compound & space group & system & functional & remark & result & measured \\
\hline
Fr$_2$MoCuI$_6$ & Fm-3m, No. 225 & at 1.5 GPa & DFT-HSE06 & not the ground state & largest atomic spin magnetic moment 2.571 Bohr magnetons & - \\
CdMnSe$_2$ & Pmm2, No. 25 & - & PBE0 & not the ground state & largest atomic spin magnetic moment 4.607 Bohr magnetons & - \\
Mn$_2$YBiO$_6$ & R3, No. 146 & on the lattice of Mg2YBiO6 & DFT-HSE06 & - & largest atomic spin magnetic moment 4.279 Bohr magnetons & - \\
NiWO4 & P2/c & -0.75% biaxial strain in the (010) plane & B1WC & not the ground state & largest atomic spin magnetic moment 1.684 Bohr magnetons & unstrained NiWO4 (P2/c): ordered moment = 2.25 μB (single crystal, for Ni, single-crystal neutron diffraction) \\
rhombohedral NiF3 & R-3c & - & HISS & - & largest atomic spin magnetic moment 1.171 Bohr magnetons & - \\
VTl$_2$F$_4$ & I4/mmm, No. 139 & +2.4% biaxial strain in the (001) plane & DFT-HSE06 & - & largest atomic spin magnetic moment 2.422 Bohr magnetons; E$_{strain}$ 5.719 meV per atom; half-trace of the in-plane stress tensor (compression negative) 2.038 GPa & - \\
Pd$_3$FeZn$_2$ & P4/mmm, No. 123 & - & HSEsol & - & largest atomic spin magnetic moment 3.506 Bohr magnetons & - \\
AgCuMnSiTe$_4$ & I-4, No. 82 & - & r2SCAN+rVV10 & - & largest atomic spin magnetic moment 4.493 Bohr magnetons & - \\